DFT results

[r2SCAN+U] potassium permanganate [Pnma, no. 62]: volume = 16 Å³/atom [observed: volume = 16.20 Å³/atom (diffraction)]
[DFT (r2SCAN)] V2Mo3O14 [P21/m, no. 11], copper in an interstitial position (remark: may include the filling of a band): binding energy of one added Cu atom = 0.37 eV